Simulation summary

[HSE06] CdZnB2O5 in Pc: calculated VBM–CBM gap = 4.18 eV
[HSEsol] NaMoS2 (sodium molybdenum sulfide) in P-1: calculated VBM–CBM gap = 1.48 eV
[PBE] Sc4ZrSi5 (scandium zirconium silicide) in Cmcm: calculated VBM–CBM gap = 0.00 eV
[HSE06] elpasolite Rb2NaYF6 in Fm-3m: calculated VBM–CBM gap = 8.85 eV
[HSE06] KSi3AsSe5 in P1: calculated VBM–CBM gap = 2.50 eV
[r2SCAN+D4] Bi2AlS2Cl5 in P-1: calculated VBM–CBM gap = 1.99 eV
[G0W0 with spin-orbit coupling] KMgBe3F9 (potassium magnesium beryllium fluoride) in R3: calculated VBM–CBM gap = 12.81 eV
[HSE06] Dy2S3 (dysprosium sulfide) in R-3c (remark: 4f levels left out): calculated VBM–CBM gap = 3.36 eV; vs experiment: Dy2S3 (phase not stated): band gap = 2.85 eV
[DD-r2SCANH with spin-orbit coupling] Rb3AlO3 in C2/m: calculated VBM–CBM gap = 6.23 eV
[PBE] Zr3V5N4 (zirconium vanadium nitride) in Pmm2: calculated VBM–CBM gap = 0.00 eV
[r2SCAN+rVV10] K2AgFeCl6 (potassium silver iron chloride) in P21/c: calculated VBM–CBM gap = 0.74 eV
[HSE06] Li8PtO6 (lithium platinum oxide) in R-3: calculated VBM–CBM gap = 4.05 eV
[DD-r2SCANH with spin-orbit coupling] GaNbO4 (gallium niobium oxide) in I41md: calculated VBM–CBM gap = 4.05 eV
[r2SCAN] Ag2InGaTe4 in I-4: calculated VBM–CBM gap = 0.66 eV; vs experiment: AgGa0.5In0.5Te2 (alloy, I-42d): band gap = 1.16 eV (film, 295 K, optical absorption edge)
[HSE06] Cs2NaAcCl6 (cesium sodium actinium chloride) in Fm-3m: calculated VBM–CBM gap = 6.34 eV
[HSE06] BaMg5P4 (barium magnesium phosphide) in P2/c: calculated VBM–CBM gap = 2.12 eV
[PBE] Ti-Fe-Ni compound Ti2FeNi in Fm-3m: calculated VBM–CBM gap = 0.00 eV
[HSE06] KBa2Ta3O10 (potassium barium tantalum oxide) in Amm2: calculated VBM–CBM gap = 3.56 eV; vs experiment: KBa2Ta3O10 (phase not stated): band gap = 3.5 eV (powder)
[DD-r2SCANH with spin-orbit coupling] SrHfF6 (strontium hafnium fluoride) in Fm-3m: calculated VBM–CBM gap = 13.61 eV
[HSE06] Cs5Nb2S4Br9 in Immm: calculated VBM–CBM gap = 2.77 eV
[r2SCAN] Ba-Al compound BaAl2 in P4/nmm: calculated VBM–CBM gap = 0.00 eV
[r2SCAN] Sc3Ru3SiAs2 in P-62m: calculated VBM–CBM gap = 0.00 eV
[DD-r2SCANH with spin-orbit coupling] Sr2As2O2Se3 in C2: calculated VBM–CBM gap = 2.28 eV
[DD-r2SCANH with spin-orbit coupling] orthorhombic LuGaO3: calculated VBM–CBM gap = 6.85 eV